Formula & Symmetry & Case & Method & Remark & Result & expt. \\
\hline
RbGaCuAs$_{2}$ & P$\bar{4}$m2 & - & LDA & doubtful & density of states within about 0.2 eV of the Fermi level 0.204 states/eV per atom & - \\
Ag2InScO4 & P-3m1 & - & GW (G0W0@PBE) & - & calculated smallest direct gap 2.751 eV & - \\
YSc$_{2}$In$_{2}$N$_{5}$ & Imm2 & uniaxial strain ε = +0.5% along [100] & PBE & - & energy relative to the unstrained cell 0.318 meV/atom; uniaxial stress, positive in tension 1.476 GPa & - \\
LiLaZn$_{4}$Ge$_{4}$ & P4mm & uniaxial strain ε = -3% along [110] & PET-OMAD-S (machine-learned potential) & - & volume 18.5 Å³/atom & - \\
ordered CuGaS$_{1.5}$Se$_{0.5}$ & C2 & - & PET-MAD-S 1.6+D3(BJ) (machine-learned potential) & without LO-TO splitting & highest zone-center phonon frequency 346 cm-1 & - \\
ordered InGa$_{0.5}$Al$_{0.5}$Se$_{3}$ & P$\bar{6}$m2 & - & MACE-MPA-0 (machine-learned potential) & - & shear modulus (Hill average) 13.57 GPa; Young's modulus (Hill average) 37.75 GPa; elastic constant C11 77.79 GPa; elastic constant C12 68.38 GPa; elastic constant C13 32.47 GPa; elastic constant C33 97.79 GPa & - \\
ordered AlSe$_{0.5}$S$_{0.5}$ & P$\bar{3}$m1 & - & HSE06+D3(BJ)-ATM & - & calculated band gap 1.93 eV & - \\
ordered In$_{0.75}$Ga$_{0.25}$Se & P3m1 & (0001) in-plane biaxial strain of +1% & PET-OMAD-S+D3(BJ) (machine-learned potential) & - & energy relative to the unstrained cell 1.441 meV/atom; mean in-plane stress, positive in tension 0.853 GPa & - \\
Mn2OSe & R-3m & - & r²SCAN & - & net magnetic moment 0.00 μB/atom & - \\
aluminium nitride & - & - & PBE & - & elastic constant C33 355.4 GPa; elastic constant C44 112.2 GPa; Poisson's ratio (Hill average) 0.241; Vickers hardness (empirical estimate) 18.34 GPa; longitudinal speed of sound in a polycrystal 10.55 km/s; transverse speed of sound in a polycrystal 6.159 km/s & C33 = 395 GPa (wurtzite), C44 = 118 GPa, Poisson's ratio = 0.25 (hexagonal, ceramic), Vickers hardness = 1225 kgf/mm² (hexagonal), longitudinal speed of sound = 10500 m/s (ceramic), transverse speed of sound = 6.396 km/s (single crystal, average of measured single-crystal elastic constants) \\
cubic CoMgTi4O8 & #216 & - & PBEsol & - & spin polarisation near the Fermi level -30.37 % & - \\
argutite (germanium(IV) oxide) & - & - & CHGNet 0.3.0 (machine-learned potential) & - & shear modulus (Hill average) 99.20 GPa; Young's modulus (Hill average) 252.4 GPa; elastic constant C11 228.5 GPa; elastic constant C12 159.0 GPa; elastic constant C13 120.4 GPa; elastic constant C33 444.4 GPa & shear modulus = 150 GPa (tetragonal), Young's modulus = 378 GPa (tetragonal), C11 = 337.2 GPa (single crystal, ultrasonics), C12 = 188.2 GPa (single crystal, ultrasonics), C13 = 187.4 GPa (single crystal, ultrasonics), C33 = 599.4 GPa (single crystal, ultrasonics) \\
rock-salt BaO & Fm-3m & - & rSCAN & - & Poisson's ratio (Hill average) 0.290; longitudinal speed of sound in a polycrystal 4.595 km/s; transverse speed of sound in a polycrystal 2.500 km/s; elastic Debye temperature 300.1 K & Poisson's ratio = 0.287 (rock salt, 296 K, adiabatic, Hill average of single-crystal constants, ultrasonic pulse), longitudinal speed of sound = 4.528 km/s (rock salt, 296 K, adiabatic, Hill average of single-crystal constants, ultrasonic pulse), transverse speed of sound = 2.476 km/s (rock salt, 296 K, adiabatic, Hill average of single-crystal constants, ultrasonic pulse), Debye temperature = 291 K (NaCl structure, from elastic constants, from measured elastic constants) \\
aktashite (Cu$_{6}$Hg$_{3}$As$_{4}$S$_{12}$) & - & uniaxial strain ε = +3% along [0001] & MACE-MPA-0+D3(BJ) (machine-learned potential) & without LO-TO splitting & highest zone-center phonon frequency 356 cm-1 & - \\
ordered MoS$_{1.5}$Se$_{0.5}$ & - & atomically thin sheet & LDA & - & calculated band gap 1.47 eV & - \\
ordered AlP$_{0.5}$As$_{0.5}$ & R3m & uniaxial strain ε = -1.5% along [0001] & PBEsol & - & volume 21.5 Å³/atom & - \\
ordered Ga$_{0.25}$Sc$_{0.75}$N & Pmmm & - & PET-OMat-S (machine-learned potential) & - & formation energy -1.45 eV/atom & - \\
ordered Hf$_{0.5}$Ti$_{0.5}$O$_{2}$ & Cm & (010) in-plane biaxial strain of +2% & r²SCAN & doubtful & mean electron effective mass 5.39 m_e & - \\
rubidium iron tetrafluoride & P4/mmm & (001) in-plane biaxial strain of +1% & r²SCAN & - & net magnetic moment 0.00 μB/atom & - \\
ilmenite sodium metaantimonate & - & (0001) in-plane biaxial strain of +1.2% & PBE & - & energy relative to the unstrained cell 3.007 meV/atom; mean in-plane stress, positive in tension 3.144 GPa & - \\
GaAlNAs & P3m1 & uniaxial strain ε = -0.75% along [0001] & PBE & - & volume 16.5 Å³/atom & - \\
Cd$_{2}$MnSeTe$_{2}$ & Imm2 & (001) in-plane biaxial strain of -1% & PBEsol & - & lattice constant a 4.411 Å; lattice constant b 4.422 Å; lattice constant c 18.78 Å; density 5.565 g/cm³; mean distance to the nearest neighbour 2.666 Å; shortest distance from Mn to its first shell of neighbours 2.528 Å & - \\
Cd4SnSiO8 & I-4 & -1.5% uniaxial strain along [001] & PBE & - & calculated band gap 0.84 eV & - \\
VWN$_{2}$ & Imm2 & uniaxial strain ε = +1.6% along [001] & MACE-MPA-0 (machine-learned potential) & - & volume 9.5 Å³/atom & - \\